First-principles data

- Ag4SiSe4 (P-43m): r2SCAN meta-GGA cell volume per atom 23 Å3/atom
- ScFeH7 (R3m): DFT (PBE) cell volume per atom 7 Å3/atom
- Si2H3ClF4 (No. 160): r2SCAN+D4 cell volume per atom 19 Å3/atom
- Cr3CoLi4O8 (No. 10): r2SCAN+U cell volume per atom 9 Å3/atom
- ZrCu2Cl6 (No. 147): r2SCAN meta-GGA cell volume per atom 24 Å3/atom
- CaFe2O4-type AlNaGeO4: r2SCAN meta-GGA cell volume per atom 9 Å3/atom
- AlInAg2Te4 (No. 82): r2SCAN+rVV10 cell volume per atom 32 Å3/atom
- LuCrF6 (Imma): r2SCAN+U cell volume per atom 20 Å3/atom
- Cu2AsP3 (P-1): r2SCAN meta-GGA cell volume per atom 17 Å3/atom
- Rb3CrO4 (P21/m): DFT (PBE) cell volume per atom 21 Å3/atom
- LaMgSi (Pnma): r2SCAN meta-GGA cell volume per atom 24 Å3/atom
- HgFeO3 (R-3c): r2SCAN meta-GGA cell volume per atom 11 Å3/atom
- Cr5KSe8 (No. 10): r2SCAN meta-GGA cell volume per atom 23 Å3/atom
- Ir7Ta (No. 123): r2SCAN meta-GGA cell volume per atom 15 Å3/atom
- GaTlO2 (No. 46): r2SCANh cell volume per atom 16 Å3/atom
- IrNiNb (No. 59): r2SCAN meta-GGA cell volume per atom 14 Å3/atom
- FeMn2AgSe4 (No. 111): r2SCAN meta-GGA cell volume per atom 25 Å3/atom
- In3LiI6 (No. 225): r2SCAN+rVV10 cell volume per atom 38 Å3/atom
- Li2KRbCl4 (No. 82): r2SCAN+rVV10 cell volume per atom 25 Å3/atom
- Cs2NaTaS4 (Fddd): HSE06 hybrid DFT cell volume per atom 37 Å3/atom
- Mn5SrO6 (No. 5): r2SCAN+U cell volume per atom 14 Å3/atom
- Mg2AsN3 (Cc): HSE06 hybrid DFT cell volume per atom 12 Å3/atom
- CaAu2 (I4/mmm), no spin: r2SCAN meta-GGA cell volume per atom 21 Å3/atom [lab value: CaAu2 (Imma): volume 21.88 Å³/atom (diffraction)]
- Sr2Si5 (No. 38): r2SCAN meta-GGA cell volume per atom 22 Å3/atom